When Nb₆FeAs₂ (space group P-62m, #189) is calculated with SevenNet-0 (machine-learned potential), the V/N is 16.6 Å³/atom. When ordered PbSnSe₁.₂₅S₀.₂₅Te₀.₅ (space group Fmm2, #42) is calculated with BEEF-vdW, the E_f is -0.48 eV atom⁻¹. We ran DFT-r2SCAN on a neutral V_Hf center in HfCoAl₅ (space group P4/mmm, #123) (supercell size: 28 atoms) and found that its electronic density of states near the Fermi level (within about 0.4 eV) is 0.311 states/eV per atom. When a sheet of HfTeSe4 (space group C2/m) (2 layers) is calculated with rVV10 (remark: doubtful), the CBM effective mass is 0.14 mₑ. We ran DFT-PBEsol on a (110) thin film of Cd₂ZnSe₃ (film thickness ca. 8 Å, Miller–Bravais indices {21-30} in the hexagonal parent, Te substitution at the outermost Se positions) and found that its ionization potential is 5.67 eV. We ran MACE-MPA-0 (machine-learned potential) on the (110) surface plane of ZrNiGe half-Heusler (thickness t = 4.1 Å) and found that its γ_surf is 1.81 J/m2. We ran r²SCAN+rVV10 on the (001) surface plane of tetragonal barium molybdate (thickness t = 6.3 Å) and found that its electron affinity χ is 2.54 eV. When Ta2Ru (space group I4/mmm) is calculated with vdW-DF2, the electronic density of states near the Fermi level (within about 0.2 eV) is 0.910 states/eV per atom and the average band velocity magnitude at EF is 3.845 10⁵ m/s. We ran r²SCAN-L on a neutral V_Si center in CaZnSi (space group P6₃/mmc, #194) (24-atom supercell, elemental reference states) (remark: doubtful: it includes the strain energy of another functional's geometry) and found that its formation enthalpy is 2.07 eV. When Rh₂NiAl₄ (space group R-3m, #166) is calculated with TASK, the electronic density of states near the Fermi level (within about 0.4 eV) is 0.279 states/eV per atom. When Sn₂SiGe₄C (space group Pm, #6) is calculated with DFT-r2SCAN, the ρ is 5.344 g/cm^3, the average nearest-neighbour interatomic distance is 2.258 Å, the lattice parameter a is 6.873 Å, the b lattice parameter is 3.966 Å, the lattice parameter c is 6.907 Å and the angle between the a and c axes of the conventional cell is 110.4 deg. When NaCl-type strontium sulfide is calculated with MACE-MPA-0 (machine-learned potential), the V/N is 27.8 Å³/atom. In experiments on it, the volume is 27.26 Å³/atom (diffraction). When a Hf_Ti center in TiMoAuAl (space group Pmmm, #47) (site fraction 1/8) is calculated with DFT-r2SCAN, the lattice parameter a is 3.440 Å, the b lattice parameter is 4.126 Å, the lattice parameter c is 4.436 Å, the average of the 12 shortest interatomic distances from the doping site is 2.875 Å and the volumetric strain based on volume per atom is 1.110 %. We ran DFT-PBEsol on Pb₄CdSe₃Te₂ (space group C2/m, #12) and found that its V/N is 28.9 Å³/atom. When a P_S center in Cs₂TaSI₅ (space group I4mm, #107) (site fraction 1/4) is calculated with DFT-r2SCAN, the substitution energy E_sub is 2.91 eV. We ran r²SCAN+SOC on a neutral Al vacancy (site 4 of 6) in RuCoCu2Al6 (space group P3m1) (40-atom cell) and found that its electronic density of states near the Fermi level (within about 0.4 eV) is 0.383 states/eV per atom.